Simulation summary

Formula  Symmetry  Case  Theory  Remark  Result  measured
orthorhombic ordered CdSnS₀.₅Se₁.₅  Pmm2  -  PBEsol  -  mean atomic volume 23.8 Å3/atom  -
hexagonal BaSi₂  P6/mmm  -1% biaxial strain in the (11-20) plane  rSCAN  -  average DOS within approximately ±0.2 eV of the Fermi level 0.585 states/eV per atom; Fermi-surface average of v_F 5.841 10⁵ m/s  -
spinel MgV2O4  Fd-3m  +3% biaxial strain in the (001) plane, other dimensions held  r2SCAN  not the ground state  magnetic moment per atom 0.57 Bohr magnetons per atom  -
cubic ordered Al₀.₂₅In₀.₇₅P  P4̄3m  -3% uniaxial strain along [111], other dimensions held  r2SCAN  -  static dielectric constant κ 11.4  -
tetragonal Cd₂GaLiS₄  I4̄2m  +1.5% biaxial strain in the (001) plane  r2SCAN  -  strain energy E_s 1.401 meV atom⁻¹; mean in-plane normal stress in the tension-positive convention 0.647 GPa  -
tetragonal CoRh₃Sn₈  P422  -  optB86b-vdW  -  average DOS within approximately ±0.4 eV of the Fermi level 0.455 states/eV per atom  -
rhombohedral Hg₂S₅SeZn₄  R3m  +2% biaxial strain in the (0001) plane  HSE06  -  frequency of the lowest Γ-point optical mode (negative values denote imaginary frequencies) 23.82 cm^-1  -
AlPS3Se  P1  +1.6% biaxial strain in the (001) plane  PBEsol  -  strain energy E_s 0.710 meV atom⁻¹; mean in-plane normal stress in the tension-positive convention 0.311 GPa  -
Ba2Mg3Ag  R-3m  -  r2SCAN  -  formation energy from the elements -0.09 eV atom⁻¹  -
tetragonal Bi₂SnZn  I4̄2d  -1.5% uniaxial strain along [001]  r2SCAN+SOC  -  mean atomic volume 34.9 Å3/atom  -
rhombohedral ordered PbS₁.₅Se₀.₂₅Te₀.₂₅  R3m  -  PET-OMat-S (machine-learned potential)  -  Hill shear modulus 3.17 GPa; E_Hill 8.79 GPa; stiffness matrix element C11 16.73 GPa; stiffness matrix element C12 9.10 GPa; stiffness matrix element C13 11.04 GPa; stiffness matrix element C33 21.98 GPa  -
Ga4Al2SbAs5  C2  -  r2SCAN  doubtful: the cell and its end members may not have kept one structure  mixing energy relative to Ga₂AlSb₃ and Ga₂AlAs₃ in the F222 structure 13.54 meV atom⁻¹  -
orthorhombic CuNiPtRu  Pmmm  -  HSE06  doubtful: the cell and its end members may not have kept one structure  mixing energy relative to PtNiCu₂ and PtNiRu₂ in the P4/mmm structure 182.9 meV atom⁻¹  -
orthorhombic Al₄PtRh₃  Pmmm  -  r2SCAN  -  average DOS within approximately ±0.2 eV of the Fermi level 0.259 states/eV per atom  -
rhombohedral Al₂Co₂Ni  R3m  -  r2SCAN+rVV10  doubtful: it includes the strain energy of another functional's geometry  formation energy from the elements -0.33 eV atom⁻¹  -
orthorhombic ordered Ge₀.₅Si₀.₅O₂  Cmmm  at 9 GPa  HSE06  -  calculated band gap 5.71 eV  -
LiNbO3-type ZnGeO3  R3c  -  HSE06+BSE  -  n at 589 nm including e–h interaction 2.055  -
body-centered cubic Mo  -  -0.5% uniaxial strain along [110]  PBEsol  -  mean atomic volume 15.3 Å3/atom  unstrained Mo (Im-3m): volume 15.59 Å³/atom (diffraction)
Ti2Ga  Immm  -  PBEsol  -  ρ(300 K) 25.8 μΩ cm  -
tetragonal CoNiZn₂  P4/mmm  -  HSE03  -  frequency of the lowest Γ-point optical mode (negative values denote imaginary frequencies) 104.9 cm^-1  -
MgSnZn2O4  Pmm2  -  r2SCAN  -  formation energy from the elements -1.67 eV atom⁻¹  -
rhombohedral AsClSr₂  R3̄m  +3% biaxial strain in the (0001) plane  r2SCAN  -  mean atomic volume 32.2 Å3/atom  -
orthorhombic Fe₂MnPb₃  Cmmm  -  PBEsol  -  formation energy from the elements 0.33 eV atom⁻¹  -
orthorhombic AlGe₂O₆Ta  Pmm2  -  HISS  -  calculated band gap 3.37 eV  -
tetragonal Se₂SnSr  P4/mmm  -  PBEsol  -  K_0 50 GPa  -
AuCu4Sb  F-43m  -  PBEsol  -  mean atomic volume 14.1 Å3/atom  -
hexagonal Cu₂Ga₃La  P6/mmm  +1.6% biaxial strain in the (10-10) plane  PBEsol  -  average DOS within approximately ±0.2 eV of the Fermi level 0.306 states/eV per atom; strain energy E_s 4.722 meV atom⁻¹; mean in-plane normal stress in the tension-positive convention 2.757 GPa  -
Sn2GeSi  I212121  -  HISS  doubtful  average electron effective mass 0.04 m₀  -
rhombohedral CuN₂V  R3̄m  -  r2SCAN+D3(BJ)-ATM  -  formation energy from the elements -0.27 eV atom⁻¹  -
cubic In₂O₃  -  -1.2% biaxial strain in the (001) plane  evGW0@PBEsol  -  calculated band gap 1.95 eV  unstrained In2O3 (Ia-3): band gap 2.8 eV (indirect)
tetragonal AuHf  P4/nmm  -  HSE06  -  mean atomic volume 19.4 Å3/atom  -
orthorhombic ordered Ba₀.₂₅Ca₀.₇₅Se  Cmmm  -  r2SCAN  -  frequency of the lowest Γ-point optical mode (negative values denote imaginary frequencies) 70.78 cm^-1; average high-frequency dielectric constant 5.058; static refractive index n(0) averaged over directions 2.249  -